r2SCAN run on sodium tantalum niobium sulfide Na₂TaNbS₆ (space group No. 146) finished: volume = 22 Å³/atom
r2SCAN run on zirconium beryllium silicide ZrBeSi (space group No. 194) finished: volume = 15 Å³/atom
PBE+D3 run on potassium iodide (KI) (space group No. 194), under 1 GPa pressure finished: volume = 42 Å³/atom; vs observed: KI (Fm-3m) at ambient pressure: volume = 43.78 Å³/atom (diffraction)
MACE-MPA-0 (machine-learned potential) run on calcium zirconium tin oxide Ca₂ZrSnO₆ (space group No. 123), under 8 GPa pressure finished: volume = 13 Å³/atom
vdW-DF-C09 run on bismuth monoselenide (BiSe) (space group No. 186) finished: volume = 31 Å³/atom; vs observed: BiSe (Fm-3m): volume = 26.87 Å³/atom (diffraction)
PET-OMat-S+D3(BJ) (machine-learned potential) run on palladium niobium selenide Pd₃Nb₂Se₈ (space group No. 55) finished: volume = 22 Å³/atom
PBEsol run on copper chromium disulfide (CuCrS₂) (space group No. 160), (0001)-plane biaxial strain: +1% finished: volume = 16 Å³/atom; vs observed: unstrained CuCrS2 (R3m): volume = 16.35 Å³/atom (300 K, diffraction)
PET-OMat-S+D3(BJ) (machine-learned potential) run on β-mercury sulfide finished: volume = 26 Å³/atom; vs observed: volume = 25.05 Å³/atom (diffraction)
LDA run on scandium indium nitride ScInN₂ (space group No. 166) finished: volume = 12 Å³/atom
PET-OMat-S (machine-learned potential) run on PbSi2C3 (space group P3m1), at 1.5 GPa finished: volume = 13 Å³/atom
PBEsol run on RuPt (space group R-3m) finished: volume = 14 Å³/atom
GFN1-xTB (tight binding) run on alpha-silicon nitride (space group No. 159) finished: volume = 11 Å³/atom; vs observed: volume = 10.49 Å³/atom (diffraction)
PBE run on intermetallic NiCu₂Zn (space group No. 123), uniaxial strain ε = +3% along [001] finished: volume = 12 Å³/atom; vs observed: unstrained NiCu2Zn (P4/mmm): volume = 12.01 Å³/atom (diffraction)
optB88-vdW run on Co₆ZrSi₂Ge₄ (space group No. 187) finished: volume = 13 Å³/atom
vdW-DF-cx run on TiPN3 (space group Amm2) finished: volume = 13 Å³/atom
PBEsol run on Ni₃PtSiGe₃ (space group No. 6), (001)-plane biaxial strain: -2.4% finished: volume = 13 Å³/atom
r2SCAN run on tetragonal tungsten(VI) oxide (space group No. 130), (001)-plane biaxial strain: +2.4% finished: volume = 14 Å³/atom; vs observed: unstrained WO3 (P4/ncc): volume = 13.74 Å³/atom (diffraction)
r2SCAN run on cubic AlLaO3 (space group Pm-3m), +2% uniaxial strain along [110] finished: volume = 11 Å³/atom; vs observed: unstrained AlLaO3 (Pm-3m): volume = 11.08 Å³/atom (diffraction)
r2SCAN run on LaAg2 (space group P6/mmm) finished: volume = 25 Å³/atom
GFN1-xTB (tight binding) run on Ge₃Si (space group No. 186) finished: volume = 24 Å³/atom
PBEsol run on Zr₅HfC₃N₃ (space group No. 8) finished: volume = 12 Å³/atom
MACE-MPA-0 (machine-learned potential) run on hafnium zirconium titanium nitride Hf₂ZrTiN₄ (space group No. 10), (100)-plane biaxial strain: -2% finished: volume = 11 Å³/atom
EAM (force field) run on Ti4PtAl7 (space group Pmmm) finished: volume = 17 Å³/atom
PBEsol run on TaCrAlC (space group P-3m1), at 15 GPa finished: volume = 12 Å³/atom